Task: estimate the LDA result for trigonal Zr2Se3Te in No. 164.
Answer: volume 25.0 Å³/atom

Task: estimate the Stillinger-Weber (force field) result for monoclinic Cd3SeTe2 in No. 8 (Cm ordering, 44% unlike pairs).
Answer: volume 31.8 Å³/atom

Q: What does PBE give for tetragonal NiS in No. 131?
A: The volume is 16.1 Å³/atom.
In experiments on NiS (R3m), the volume is 13.96 Å³/atom (diffraction).

Q: What does PET-OMat-S (machine-learned potential) give for AgIn2 in P-3m1?
A: The volume is 23.6 Å³/atom.
As measured, AgIn2 (I4/mcm) has a volume of 22.17 Å³/atom (diffraction).

Task: estimate the LDA result for cubic SrTiO3 in Pm-3m (started as Pmmm).
Answer: volume 11.5 Å³/atom
In the lab, it shows a volume of 11.91 Å³/atom (diffraction).

Task: estimate the PET-OMat-S (machine-learned potential) result for cubic Ag3Sb in No. 221.
Answer: volume 19.7 Å³/atom
Measurements on Ag3Sb (Pmm2) find a volume of 18.93 Å³/atom (diffraction).

Task: estimate the PBEsol result for cubic TaGe in No. 216.
Answer: volume 24.3 Å³/atom

Q: What does LAK give for rock salt YTe in No. 225?
A: The volume is 30.5 Å³/atom.
Experimentally, YTe (Fm-3m) has a volume of 28.57 Å³/atom (diffraction).

Q: What does PBE give for SiO2 in P6222 (+2% biaxial strain in the (0001) plane)?
A: The volume is 14.2 Å³/atom.
When unstrained SiO2 (P6222) is measured, the volume is 13.23 Å³/atom (diffraction).

Task: estimate the PBE result for trigonal ScAl2LaO6 in No. 156.
Answer: volume 11.5 Å³/atom

Task: estimate the PBEsol result for rhombohedral Hg3LiO2 in No. 166.
Answer: volume 19.3 Å³/atom

Q: What does r2SCAN+rVV10 give for Cd3ZnS2Se2 in Cm?
A: The volume is 25.2 Å³/atom.

Task: estimate the PBE+D3(BJ) result for orthorhombic SnCoH3 in No. 63 (-1.5% uniaxial deformation along [001]).
Answer: volume 9.9 Å³/atom

Q: What does MACE-MPA-0 (machine-learned potential) give for cubic SnHfSrBaO6 in No. 216?
A: The volume is 14.3 Å³/atom.

Task: estimate the r2SCAN+D3(BJ) result for cristobalite-type BPO4 in I-4 (+2.25% biaxial strain in the (001) plane).
Answer: volume 10.6 Å³/atom
In experiments on unstrained BPO4 (I-4), the volume is 10.38 Å³/atom (diffraction).

Q: What does PBEsol give for trigonal AsAlNSb in No. 156?
A: The volume is 20.3 Å³/atom.

Task: estimate the MACE-MPA-0 (machine-learned potential) result for A-La2O3.
Answer: volume 16.5 Å³/atom
In the lab, La2O3 (Ia-3) shows a volume of 18.62 Å³/atom (diffraction).

Q: What does CHGNet 0.3.0 (machine-learned potential) give for Li2PbSi in P63/mmc?
A: The volume is 21.5 Å³/atom.

Q: What does optB86b-vdW give for rhombohedral MgSO in No. 160?
A: The volume is 14.5 Å³/atom.

Q: What does LDA give for orthorhombic PdGe2 in No. 64?
A: The volume is 16.9 Å³/atom.

Q: What does GFN1-xTB (tight binding) give for GeSi2N4 in Pm (-1.2% biaxial strain in the (100) plane)?
A: The volume is 11.7 Å³/atom.

Task: estimate the PET-MAD-S 1.6 (machine-learned potential) result for body-centered cubic V (at 3 GPa).
Answer: volume 13.1 Å³/atom
Experimentally, V (Im-3m) at ambient pressure has a volume of 13.82 Å³/atom (diffraction).

Task: estimate the LAK result for hexagonal Mn2OS in No. 187 (at 10 GPa) (remark: doubtful).
Answer: volume 13.8 Å³/atom

Q: What does PET-OMAD-S (machine-learned potential) give for orthorhombic NbTaO5 in No. 26 (-0.75% uniaxial deformation along [010])?
A: The volume is 17.5 Å³/atom.

Q: What does SCAN give for hexagonal CuIr in No. 187?
A: The volume is 12.7 Å³/atom.

Task: estimate the LDA result for tetragonal MgSnS2 in No. 99 (at 1 GPa).
Answer: volume 22.0 Å³/atom

Q: What does PBE give for Zn6SSe5 in C2/m?
A: The volume is 18.9 Å³/atom.

Q: What does rSCAN give for rock salt NbC?
A: The volume is 11.1 Å³/atom.
Measurements on NbC (Fm-3m) find a volume of 11.16 Å³/atom (diffraction).

Q: What does PBEsol give for orthorhombic NiFeB2 in No. 38?
A: The volume is 7.8 Å³/atom.

Task: estimate the rev-vdW-DF2 result for monoclinic Hf2S2SeTe in No. 8.
Answer: volume 24.9 Å³/atom

Q: What does PET-MAD-S 1.6 (machine-learned potential) give for rhombohedral Sn2SeTe in No. 166?
A: The volume is 29.9 Å³/atom.

Q: What does SevenNet-0 (machine-learned potential) give for post-perovskite IrCaO3?
A: The volume is 11.7 Å³/atom.
Measurements on IrCaO3 (Cmcm) find a volume of 11.34 Å³/atom (298 K, diffraction).